Computed values

Crystal, Symmetry, System, Theory, Remark, Result, measured
tetragonal Pt3CaP, I4mm, -, rev-vdW-DF2, -, DOS within ~0.2 eV of EF 0.585 states/eV per atom, -
Ruddlesden-Popper SnBa2O4, I4/mmm, +1% uniaxial strain parallel to [001], DD-RSH-CAM, -, computed bandgap 5.56 eV, -
tetragonal HgTi, P4/mmm, -, r²SCAN, -, total magnetic moment per atom 0.55 μ_B/atom, -
tetragonal Pt4Ni3Al, I4/mmm, -, EAM (force field), -, arithmetic mean of the Voigt and Reuss shear moduli 57.02 GPa; Hill-averaged Young's modulus 156.5 GPa; highest phonon frequency at q = 0 for the cell used in the calculation 324.8 cm-1; Voigt-Reuss-Hill Poisson ratio ν_VRH 0.372; longitudinal sound velocity vl (polycrystalline) 4.267 km s⁻¹; shear sound speed (polycrystalline) 1.925 km s⁻¹, -
tetragonal Au2WTi3, P4/mmm, -, vdW-DF-cx, -, computed bandgap 0.00 eV, -
BeCa2O3, Imm2, -, mBEEF, -, direction-averaged hole mass mh (harmonic mean) 4.900 m0, -
Sc3TiIr4, P4/mmm, -, MACE-MPA-0 (machine-learned potential), doubtful: it relaxed to a cell whose proportions differ from the given one's by over 8%; without LO-TO splitting, highest phonon wavenumber at q = 0 (without LO–TO splitting) 307 cm-1, -
fcc Pt, -, +3% axial strain along [111] at fixed cross-section, r²SCAN+rVV10, -, "DOS within ~0.2 eV of EF 1.777 states/eV per atom; avg. Fermi velocity vF 4.204 10⁵ m/s; directionally averaged bare plasma frequency 8.761 eV; in-plane Drude plasma frequency 8.986 eV; bare c-axis plasma frequency ωp,c 8.293 eV; direction-averaged ρλ 3.701 10⁻¹⁶ Ω m²", "unstrained Pt (Fm-3m): plasma energy 5.15 eV (Drude fit by eye to infrared optical constants), plasma energy 5.1 eV"
In, I4/mmm, +1.5% biaxial strain in the (100) plane, GGA-PBEsol, -, DOS within ~0.2 eV of EF 0.420 states/eV per atom; avg. Fermi velocity vF 15.72 10⁵ m/s; directionally averaged bare plasma frequency 10.41 eV; direction-averaged ρλ 7.326 10⁻¹⁶ Ω m²; average in-plane stress (tensile positive) 1.135 GPa, unstrained In (I4/mmm): plasma energy 10.9 eV (unrestricted Drude plus two-Lorentz fit)
orthorhombic AlSnInSc, Pmmm, -, WC, -, DOS within ~0.2 eV of EF 0.453 states/eV per atom, -
tetragonal AuLu2O2, I4/mmm, -, GGA-PBEsol, -, electrical resistivity at 300 K 18.7 uOhm cm, -
Fe3Ni, P63/mmc, -, PBEsol+SOC, not the ground state, DOS within ~0.2 eV of EF 1.314 states/eV per atom; maximum spin magnetic moment on a single atom 2.602 Bohr magnetons; maximum absolute local orbital moment 0.062 Bohr magnetons, -
zinc-blende CdS, F-43m, -, Stillinger-Weber (force field), -, atomic volume 24.8 Å^3/atom, volume 24.81 Å³/atom (diffraction)
InGa2Al3Sb6, P3m1, -, GGA-PBEsol, -, C44 21.61 GPa; Voigt-Reuss-Hill Poisson ratio ν_VRH 0.276; empirical Vickers hardness estimate 4.018 GPa; longitudinal sound velocity vl (polycrystalline) 4.168 km s⁻¹; shear sound speed (polycrystalline) 2.320 km s⁻¹; Debye temperature ΘD from the average sound velocity 248.0 K, -
tetragonal Au2IrMg3, P4/mmm, -, r²SCAN+rVV10+SOC, doubtful: it includes the strain energy of another functional's geometry, E_form -0.49 eV per atom, -
In3Al2P2Sb3, R3m, "+3% biaxial strain in the (0001) plane, other dimensions held", SevenNet-0 (machine-learned potential), -, strain energy 15.85 meV atom⁻¹; average in-plane stress (tensile positive) 2.642 GPa, -
rhombohedral HgGeF6, R-3, -, HSE, -, computed Eg^dir 4.897 eV; arithmetic mean of the Voigt and Reuss shear moduli 12.25 GPa; Hill-averaged Young's modulus 29.47 GPa; C11 29.05 GPa; C12 0.11 GPa; C13 15.95 GPa, -
rhombohedral TlCsO2, R-3m, -, LDA, -, E_form -1.23 eV per atom, -
monoclinic AuNaRb3ICl2, Pm, -, GGA-PBEsol, -, electron effective mass m* 0.64 m0, -
tetragonal Al4C2SSe, I-4, -, r²SCAN, -, computed bandgap 1.87 eV, -
hexagonal TaSiC2, P63mc, -, HSE, -, computed bandgap 0.00 eV, -
tetragonal CoTa4Si, I422, +1.6% axial strain along [110] at fixed cross-section, SG4, -, DOS within ~0.2 eV of EF 0.914 states/eV per atom; strain energy 4.744 meV atom⁻¹; stress along the uniaxial loading direction (positive for tension) 6.065 GPa, -
HgPbS2, P-4m2, at 0.5 GPa, r²SCAN, -, computed Eg^dir 1.233 eV, -
CdGaAsS, R3m, -, LDA, -, atomic volume 23.0 Å^3/atom, -